Computed values

GeInSe [R-3m, #166] (carriers: both) was studied in HSE06 with spin-orbit coupling where it matters, over all directions, where its electron effective mass equals 0.08 m0. The (105) surface of Au3Mg6Sn [P4/mmm, #123] was studied in PBEsol, where its surface energy γ equals 0.78 J/m^2. Within r2SCAN, the (001) surface of ordered Ge0.2Si0.8C [I-4m2, #119] is found to have a surface energy γ of 3.19 J/m^2. The (102) surface of Al2N4SiZn [I-42m, #121] was studied in r2SCAN, where its surface energy γ equals 2.47 J/m^2. C2HoNi [Amm2, #38] was studied in r2SCAN, where its atomic volume equals 11.8 Å3/atom. In experiments on it, the volume is 11.90 Å³/atom (diffraction). AlBiMgTe [R3m, #160] was studied in r2SCAN+rVV10, where its crystal density equals 4.94 g cm⁻³ and its E_coh per atom equals 3.11 eV/atom. normal spinel magnesium indium sulfide was studied in HSE06, where its calculated bandgap equals 2.75 eV. Within r2SCAN, KNaO6TaW [P4bm, #100] is found to have a bulk modulus B of 190 GPa. Within HSE06, MgO6Pa2 [C2/c, #15] is found to have a formation energy of -3.57 eV/atom. Al2GeTe [I-42d, #122] was studied in r2SCAN, where its atomic volume equals 26.7 Å3/atom. Within r2SCAN+U, Ca2O8V3 [C2/m, #12] is found to have a formation energy of -2.84 eV/atom. Ga2Os [Fddd, #70] was studied in HSEsol, where its calculated bandgap equals 1.30 eV. GaIn5Sn [Pbcm, #57] was studied in r2SCAN, from the optical spectrum, where its Drude plasma frequency equals 5.69 eV. Within r2SCAN, CaLa2S2Si2 [R-3m, #166] is found to have a magnetization M of 0.00 μB per atom. Within r2SCAN, AuIn11Rb8 [R-3c, #167] is found to have a bulk modulus B of 11 GPa. Within r2SCAN+rVV10, Be4Si2CN4 [I-4m2] is found to have a crystal density of 3.02 g cm⁻³, an energy relative to the most stable decomposition products of 100 meV atom⁻¹ and an E_coh per atom of 5.79 eV/atom. CrTc2Ti [Fm-3m, #225] was studied in r2SCAN, where its crystal density equals 8.93 g cm⁻³, its energy relative to the most stable decomposition products equals 88 meV atom⁻¹, its E_coh per atom equals 5.40 eV/atom and its D(EF) equals 0.43 per eV per atom. Within r2SCAN+rVV10, NiO5Sr2Ti [P4/mmm, #123] is found to have a magnetization M of 0.00 μB per atom. Within HSEsol, Sb4BO6(BO3) [P21] (remark: without LO-TO splitting) is found to have a highest phonon wavenumber at q = 0 (without LO–TO splitting) of 1443 cm^-1. Al7O23P5 [P1, #1] was studied in r2SCAN, where its formation energy equals -2.87 eV/atom. Within Meep, on r2SCAN+rVV10 with the gap of HSE06, Cd4Te3Se [Pmm2] is found to have a 365 nm extinction ratio as a wire-grid polarizer of 14.0 dB and a wire-grid polarizer transmittance at 365 nm of 76 %. half-Heusler PtSbSc [F-43m, #216] was studied in HSE06, where its calculated bandgap equals 0.95 eV. Within r2SCAN, N2RbTa [Fd-3m, #227] is found to have a bulk modulus B of 110 GPa. Pb4Lu2O7 [P21] was studied in r2SCAN, where its calculated EP at the smallest direct gap equals 1.26 eV. Os3AgB2 [P-6m2] was studied in r2SCAN+rVV10, where its crystal density equals 16.05 g cm⁻³, its energy relative to the most stable decomposition products equals 259 meV atom⁻¹, its E_coh per atom equals 6.84 eV/atom and its D(EF) equals 0.49 per eV per atom. Within Boltzmann equation in r2SCAN+U, VO2 (vanadium dioxide) [Pbca, #61] (temperature: 300) (remark: without scattering by spins) is found to have an average lattice thermal conductivity at 300 K (r2SCAN+U) of 12.56 W/m·K, a κ_lat along the lowest-conductivity axis (T = 300 K, BTE, r²SCAN+U) of 11.34 W/m·K and a ratio of κph along the most conductive direction to that along the least conductive (300 K, Boltzmann equation, r²SCAN+U) of 1.21. In experiments on VO2 (P21/c), the thermal conductivity is 3.5 W/(m K) (polycrystal, 99% dense, 295 K, laser flash). Within r2SCAN, Al6As10Ga3LiSn [R3m, #160] is found to have a bulk modulus B of 62 GPa. Within r2SCAN, the (112) surface of ScAg3 [I4/mmm] is found to have a work function Φ of 4.11 eV. Within r2SCAN, Li3OF [R-3c] is found to have a G of 43 GPa and an E of 107 GPa. patrónite (vanadium tetrasulfide) was studied in r2SCAN+rVV10, where its atomic volume equals 21.0 Å3/atom. In experiments on it, the volume is 20.99 Å³/atom (diffraction). Bi2Te3 (bismuth telluride) [Fddd, #70] (temperature: 600, bands: hse06, doping: 19) was studied in Boltzmann transport with scattering in proportion to the density of states (r2SCAN's bands fitted to HSE06's, without spin-orbit coupling), where its Seebeck coefficient at 600 K and an electron concentration of 10¹⁹ cm⁻³ (scattering rate proportional to the DOS) equals -277 μV/K and its Seebeck coefficient at 600 K and a hole concentration of 10¹⁹ cm⁻³ (scattering rate proportional to the DOS) equals 285 μV/K. Within Boltzmann equation in r2SCAN+rVV10, BiGeTe3 [R-3, #148] (temperature: 300) is found to have an average lattice thermal conductivity at 300 K from the Boltzmann transport equation with r2SCAN of 1.91 W/m·K, a lattice thermal conductivity along the least conductive direction at 300 K (BTE, r2SCAN) of 0.77 W/m·K, a ratio of maximum to minimum directional lattice thermal conductivity at 300 K from the Boltzmann transport equation with the r2SCAN functional of 3.23, an average relative linewidth ⟨Γ/ω⟩ at 300 K from the r2SCAN phonon Boltzmann equation of 1.44 % and a r2SCAN BTE coherent share of κ_lat at 300 K of 4.16 %.